Na6CdCl8 (space group Fm-3m) was studied in r²SCAN, where its volume per atom equals 23.5 Å³/atom.
Within r²SCAN, Li2PdH2 (space group I4/mmm) is found to have a volume per atom of 9.8 Å³/atom.
HfCuCd₂ (space group I4/mmm) was studied in r²SCAN, where its volume per atom equals 18.2 Å³/atom.
FeIr₅ (space group Cmmm) was studied in r²SCAN, where its volume per atom equals 13.9 Å³/atom.
Within r²SCAN, BaLaMgRuO₆ (space group Pc) is found to have a volume per atom of 12.7 Å³/atom.
Within r²SCAN, Rh2Cu (space group P-3m1) is found to have a volume per atom of 13.1 Å³/atom.
Within r²SCAN, Al₇BN₈ (space group Cm) is found to have a volume per atom of 9.8 Å³/atom.
Within HSE06, Zn₃Te₂Se (space group Cc) is found to have a volume per atom of 26.9 Å³/atom.
CuAl2-type FeSn₂ was studied in r²SCAN, where its volume per atom equals 19.2 Å³/atom. As measured, it has a volume of 18.97 Å³/atom (diffraction).
Within PBE0, La₂MgSnO₆ (space group P2₁/c) is found to have a volume per atom of 12.9 Å³/atom.
Within r²SCAN, Sr₈Ni (space group Fm-3m) is found to have a volume per atom of 50.0 Å³/atom.
Within B3LYP, CaBeSn₂P₄ (space group I-4) is found to have a volume per atom of 25.0 Å³/atom.
Within HSEsol, Mg3CdS4 (space group P-43m) is found to have a volume per atom of 22.8 Å³/atom.
Within r²SCAN, Zr₂BS MAX phase is found to have a volume per atom of 16.5 Å³/atom.
Within r2SCAN+rVV10, Cd₃Te₂S (space group P3m1) is found to have a volume per atom of 31.2 Å³/atom.
Within r²SCAN, Heusler Co₂TiAl (space group Fm-3m) is found to have a volume per atom of 12.3 Å³/atom.
Within r2SCAN+rVV10, ordered InAs₀.₇₅P₀.₂₅ (space group P-43m) is found to have a volume per atom of 27.4 Å³/atom.
Within r2SCAN+rVV10, CaHg2Te3 (space group Cc) is found to have a volume per atom of 37.6 Å³/atom.
Y₂Al₂Ge₃ (space group C2/m) was studied in r²SCAN, where its volume per atom equals 21.3 Å³/atom.
La₂RhAu (space group P2₁/m) was studied in r²SCAN, where its volume per atom equals 26.1 Å³/atom.
Within r²SCAN, Tl5SbO5 (space group Cmc21) is found to have a volume per atom of 20.4 Å³/atom. Measurements on Tl5SbO5 (Cmc21) find a volume of 19.52 Å³/atom (diffraction).
RuMo₂Se₄ (space group P-1) was studied in r2SCAN+rVV10, where its volume per atom equals 21.2 Å³/atom.
Within r²SCAN, Ag₃TeSe (space group R32) is found to have a volume per atom of 23.6 Å³/atom.
CdInSbSe (space group R3m) was studied in HSE06+D3, where its volume per atom equals 30.7 Å³/atom.